Computed values

electron-impact fragmentation of C2F5CH2OH gas into the anion C2F5⁻ and the cation CH2OH⁺, parent molecule: 2,2,3,3,3-pentafluoro-1-propanol; ωB97M-V//ωB97X-D3(BJ) (remark: not checked against measurements); minimum energy thermochemically required for the reaction at 0 K: 9.48 eV
Al(C2H5)2F* dissociation into Al(C2H5)F* and C2H5* on the Al/Rh-terminated RhAl(110) surface; harmonic transition-state theory on rev-vdW-DF2 (remark: this method missed its lab check on barriers); 200 °C forward rate constant, log10(k/s⁻¹): 11.9; 300 °C forward rate constant, log10(k/s⁻¹): 12.2; 400 °C forward rate constant, log10(k/s⁻¹): 12.3; log10(k_rev/s⁻¹) at 300 °C, per site at unit coverages: 9.8; common logarithm of the reaction probability per molecule striking the surface from the gas at 300 °C: 0.0
pseudomorphically strained Ag thin film on an adsorbate-free Ti-terminated TiN(111) substrate, 3-monolayer film; r²SCAN+rVV10 (remark: the slab's magnetism may be an artefact); Φ: 4.33 eV; nearest-neighbour distance between first-layer atoms and substrate Ti atoms: 2.87 Å; Bader charge per atom in the first layer: -0.45 e; layer-resolved Hirshfeld spin moment per atom of the top layer, absolute value: 0.00 Bohr magnetons; d-band centre of the outermost atomic layer, referenced to the Fermi energy: -4.28 eV
otherwise H-covered 4H-SiC(0001) with bilayer steps, reaction Si2H6(g) → SiH3* + SiH3* (dissociative adsorption) at two neighbouring atoms of a step's edge (bare C and bare C), 2.62 nm² cell; ωB97M-V//r²SCAN+rVV10 (remark: not checked against measurements); reaction energy ΔE, separated reactants → product: -4.15 eV
glassy SiO2, one CO2 molecule; rev-vdW-DF2 on r²SCAN+rVV10 geometries (remark: not checked against measurements; a learned potential made the glass); median permeation barrier over 5 cells (highest point on the lowest-barrier path through the glass, relative to the free gas): 0.77 eV; median migration energy E_m of 5 model cells (deepest site to the peak of the lowest-barrier path across the glass): 1.14 eV
wurtzite-type Al0.67Sc0.33N doped with zinc on 2.08% of the cation sites and oxygen on 2.08% of the anion sites, fully relaxed, single Al31Sc16ZnN47O SQS; HSE06; longitudinal sound velocity v_33^D: 8.66 km s⁻¹
copper [Fm-3m, cubic], F-O pair (F on Cu's site and interstitial O), supercell size: 108 sites; r²SCAN (remark: not checked against measurements; the interaction reaches far, so further shells and periodic images may matter); binding energy E_b in the most energetically favorable arrangement identified (positive values indicate attraction): 0.765 eV
HfZrO4 [P21], Ta on Hf's site, an ordered alloy; DD-RSH-CAM; d_min(Ta–O), q = +1: 1.91 Å; displacement of Ta from the lattice site in charge state +1: 0.02 Å; d_min(Ta–O), q = 0: 2.00 Å; displacement of Ta from the lattice site in charge state 0: 0.02 Å; d_min(Ta–O), q = -1: 2.12 Å; displacement of Ta from the lattice site in charge state -1: 0.05 Å
gas-phase dissociation MoO2Cl(OiPr) → MoOCl(OiPr) + O; r²SCAN-D4//ωB97X-D3(BJ) (remark: not checked against measurements); bond dissociation energy (BDE) at 0 K: 6.66 eV
bare Ru(0001), band of the antisymmetric C-H stretch of CH2 bonded to C and S (mixed with the antisymmetric C-H stretch of CH3 bonded to C; one mode per cell) at the reacting site after the step EtSH → SEt* + H* (EtSH dissociates at a bond to H), 1.0 nm² cell; GGA-PBEsol (remark: such values missed their lab check in r2SCAN+rVV10; the product may have lower forms); harmonic frequency: 3040 1/cm
wurtzite beryllium oxide [P63mc, hexagonal], P atom occupying an O lattice site (PO), μ_i = μ_i(pure element) for every species; rev-vdW-DF2 with HSE06 band edges (remark: not checked against measurements); defect formation energy with E_F halfway between the VBM and CBM: 11.02 eV; stable charge state q at midgap E_F: -1 e
gallium zinc oxide (amorphous, 1 Ga per 1 Zn), interstitial H (charge 0; as H on metal; nearest metals Zn at 1.8 Å, Zn at 1.9 Å, Zn at 3.0 Å, Ga at 3.2 Å and Zn at 3.3 Å); r²SCAN (remark: not checked against measurements; a learned potential made the glass; the structure isn't a minimum in HSE06; this form is never the stable one in HSE06); standard deviation of the full EPR spectrum due to In, Ga and H hyperfine splittings: 13.2 mT; overall ESR hyperfine broadening from In, Ga and H nuclei (standard deviation σ, single dominant nucleus excluded): 1.2 mT; spin participation ratio (as a fraction of a cell of about 160 atoms): 0.053
clean (010) face of orthorhombic NiSi (Pnma, shortest axis b), Zr atom (bonded to 4 Cl, and to 2 Si and 3 Ni of the surface) of intact adsorbed ZrCl4, adsorption density 0.89 nm⁻²; RPBE ΔSCF on r²SCAN+rVV10 geometries (remark: its lab check passed, but had no case like this; the thin slab distorts; the surface is metastable, as it has a lower form; its calibration, in a metal, may not carry over; a bond of the surface opens; less sure for a transition metal in a compound); Zr 3d5/2 core-level binding energy (CLBE, Fermi-level reference, aligned to one measured peak): 180.58 eV
β-Si3N4(0001) with 6.0 NH2 and 6.0 NH per nm², reaction N-H* + HfI4 → N-HfI3* + HI (first ligand exchange), 1.50 nm² cell; transition-state theory on r²SCAN+rVV10 (remark: this method missed its lab check on barriers; a lower path may exist; the products lie above the transition state); base-10 logarithm of the per-site rate (s⁻¹, per free site) of barrier crossing from the gas at 1 Torr and 400 °C: 3.5
Ir(111)-(2×2)-O (θ = 1/4, fcc sites), C atom (bonded to H, 2 C and Ru, and to Ir of the surface) of intact adsorbed RuCp2, adsorption density 0.98 nm⁻²; r²SCAN on r²SCAN+rVV10 geometries (remark: partly dissociated, with a bond stretched by over 18%); ground-state Bader charge of C: -0.15 e; Bader atomic charge q(C) in the core-hole final state, hole charge counted: -1.02 e; adsorbate Bader electron gain in the core-hole state (overstates charge transfer): 0.65
the reactant complex of the gas-phase ligand exchange MoO2Br2 + AlCl3 → MoO2BrCl + AlBrCl2, singlet; PBE0-D3(BJ)//ωB97X-D3(BJ) (remark: not checked against measurements); H_rel (298 K, separated reactants as zero): -93.7 kJ mol⁻¹
layered hexagonal (held flat) AlN with Sc on 27.1% of the cation sites, clamped to the wurtzite phase's (0001) plane at -1% biaxial strain, one quasi-random Al35Sc13N48 cell; r²SCAN+rVV10 (remark: not checked against measurements); total energy relative to the wurtzite-structure film: 348.3 meV per formula unit
the aqueous cleavage of the Si-Si bond of SiH(OSiH3)(SiH3)-SiH3 (a cluster model of silicon's native oxide) by OH⁻, 3 further explicit waters, etchant at 1 mol/L, associative path; LC-ωPBE-D3(BJ)/SMD//B3LYP-D4 (remark: this method missed its lab check); ΔG of the reactant complex vs. separated reactants (25 °C): 34.7 kJ mol⁻¹; ΔG of the first intermediate (adduct) vs. separated reactants at 25 °C: 13.4 kJ mol⁻¹; Gibbs free energy of TS2 (Si–Si bond cleavage) relative to the separated reactants at 25 °C: 36.7 kJ mol⁻¹; relative Gibbs energy ΔG of INT2 (bond cleaved, incoming group bound to the central atom, 25 °C, separated reactants as zero): 21.4 kJ mol⁻¹; ΔG‡ for H transfer via TS3 measured from the separated reactants at 25 °C: 20.0 kJ mol⁻¹; ΔG of the product complex vs. separated reactants (25 °C): -90.3 kJ mol⁻¹
amorphous In-Ga oxide (In:Ga = 1:5), O atom (bonded to 3 Ga at 1.82 to 1.89 Å), defect-free, quenched sample 2; r²SCAN with semicore states (remark: such values missed their lab check; a learned potential made the glass); ¹⁷O quadrupolar coupling constant C_Q: 5.72 MHz
hexagonal Nb5Ge3, structure optimized with r2SCAN; HSE06 + Boltzmann transport with a constant mean free path (remark: the same calculation in r2SCAN missed its lab check; the mean Hall coefficient's sign depends on the scattering that is assumed); ordinary low-field Hall coefficient R_H for B ∥ a at 295 K (negative for electrons): 7.41 ×10⁻¹⁰ m³/C; ordinary part of the weak-field Hall coefficient at 295 K for H//c (R_H < 0 if electron-like): -14.6 ×10⁻¹⁰ m³/C; 295 K ordinary Hall coeff. (low field, avg. over directions, − for electrons, + for holes): 0.084 ×10⁻¹⁰ m³/C
B- and P-doped silica glass with B:P:Si = 3:2:14 (simulated as Si28B6P4O75), reaction P-O + H2 → P-H + H-O of one molecule with one P-O bond, for cleavage of one 1.57 Å bond chosen for its low final-state energy, with attack on P bound to 4 O and the leaving O bridging 1 P and 1 Si at 163°; r²SCAN on r²SCAN+rVV10 geometries (remark: not checked against measurements; the glass is a bond-switching model); energy of the pre-reaction complex relative to the gas-phase molecule and the bare glass: -0.01 eV
RbAu3Ga2 [Pnma, orthorhombic], lattice constants b < c < a; r²SCAN; lattice parameter a: 13.436 Å; b lattice parameter: 5.631 Å; c lattice constant: 7.041 Å; vs measured: a = 13.384, b = 5.577, c = 7.017 Å (293 K, diffraction, on the paper's own axes)
amorphous InGaZnO_x (In/Ga/Zn molar ratio 1/2/1), Ga atom (neighbours O at 1.83, 1.87, 1.99 and 2.12 Å; H at 1.65 Å; nearest metal Zn at 2.72 Å; 1.65 Å from the defect) at interstitial H (charge -1; as H on metal; nearest metals Ga at 1.7 Å, In at 2.1 Å, In at 2.4 Å, Zn at 2.8 Å and In at 3.0 Å); r²SCAN (remark: such values missed their lab check; a learned potential made the glass; usually not the lowest form at this charge; includes a lasting rearrangement of the glass); nuclear quadrupole coupling constant C_Q of ⁷¹Ga: -26.8 MHz; electric field gradient asymmetry parameter: 0.36
[In(H2O)6]³⁺(aq) + C3H5NO2S²⁻(aq) ⇌ [In(C3H5NO2S)(H2O)4]⁺(aq) + 2 H2O, ligand, in any protonation state: L-cysteinate; DLPNO-CCSD(T)/CBS//B3LYP-D4 plus ωB97M-V/SMD solvation with no outer waters (remark: the same calculation in ωB97M-V/SMD missed its lab check; the method's mean absolute error on like measurements is 9.5 log units); log K for binding at 25 °C: 39.4
ordered Ga0.125Al0.875N [Cm, monoclinic], La atom occupying a Ga lattice site (LaGa), chemically ordered alloy; HSE06; zero-phonon line (ZPL) for electron capture at q = +1: 4.61 eV; Franck–Condon relaxation energy on electron trapping by the +1 charge state: 0.75 eV; mean phonon energy E_ph for capture of an electron by the +1 charge state: 70 meV; lower limit of the Huang-Rhys parameter for electron capture at q = +1: 10.7; classical CC-diagram barrier to nonradiative electron trapping by a defect of charge +1: 4.96 eV; luminescence band maximum for radiative capture of an electron by the defect with charge +1: 3.86 eV
180-degree domain wall lying in (010) in ferroelectric Pca21 ZrO2, with the tetragonal pattern kept and the polar layers in register; GGA-PBEsol (remark: not checked against measurements); domain wall energy per unit area: 297.8 mJ/m²; energy barrier for collective wall migration by one step (O remains in its cation tetrahedron): 30.1 mJ/m²; cross-wall polarization change (O staying in its cation tetrahedron): 108.8 μC/cm²
amorphous In-Zn oxide (In:Zn = 1:2), Zn atom (neighbours O at 1.95, 2.03, 2.04 and 2.49 Å; H at 1.69 Å; nearest metal In at 2.89 Å; 1.69 Å from the defect) at interstitial H (charge -1; as H on metal; nearest metals Zn at 1.7 Å, Zn at 1.8 Å, In at 2.1 Å, Zn at 3.1 Å and Zn at 3.7 Å); r²SCAN ΔSCF (remark: not checked against measurements; a learned potential made the glass; usually not the lowest form at this charge; without the cell's charged background, about 0.2 eV higher per unit of positive charge); zinc 2p core-level binding energy minus its mean value in the film without defects: 0.13 eV
homogeneous gas reaction MoOF4 + BH3 → MoH(BH2O)F4 (addition route); PW6B95-D3(BJ)//ωB97X-D3(BJ) (remark: not checked against measurements; a species has a lower, rearranged form); reaction enthalpy ΔH_r (298 K): 2.6 kJ mol⁻¹
reaction Al(N(CH3)2)3* + Ti(N(CH3)2)2Cl2* → Al(N(CH3)2)3Cl* + Ti(N(CH3)2)2Cl* on Al-terminated γ-TiAl(110); r²SCAN+rVV10//rev-vdW-DF2 (remark: this method puts whole depositions too far uphill; the slab's lower magnetic state isn't used); reaction energy with each species adsorbed separately: 0.14 eV
pair of neutral Kr and Xe atoms in vacuum, b = 0 trajectory on the lowest electronic state found, as a function of relative translational energy; scalar-relativistic CCSD(T) (remark: the same calculation in r2SCAN missed its lab check on noble gases' repulsion below 80 eV); r_min at 1 eV: 2.846 Å; r_min at 3 eV: 2.495 Å; r_min at 10 eV: 2.080 Å; r_min at 30 eV: 1.675 Å; r_min at 100 eV: 1.276 Å; r_min at 300 eV: 0.963 Å
diamond cubic Si [Fd-3m], S on Si's site next to interstitial O, charge +1, spin 1/2, about C1 symmetry, nucleus: Si with 4 Si at 2.35 to 2.36 Å, 3.65 Å from the atom with the most spin; HSE06; net spin within the atom's Voronoi cell: 0.028 electrons; spin-up minus spin-down s occupation in the atom's PAW sphere: 0.004 electrons; spin-up minus spin-down p occupation in the atom's PAW sphere: 0.005 electrons; N_d↑ − N_d↓ in the atom's PAW sphere: 0.002 electrons
2×1-reconstructed (001) face of Si0.5Ge0.5 otherwise covered with hydrogen, band of the symmetric Si-H stretch of SiH3 bonded to Si (2 modes per cell) at the reacting site after the step Si2H6(g) → SiH3* + SiH3* (at the two atoms of one dimer (bare Si and bare Si)), 2.5 nm² per periodic cell; r²SCAN+rVV10 (remark: not checked against measurements; this method's intensities are noisy on Si and Ge, and weak ones by twofold or more; the product may have lower forms); surface-normal component of the infrared intensity per cell: 37 km/mol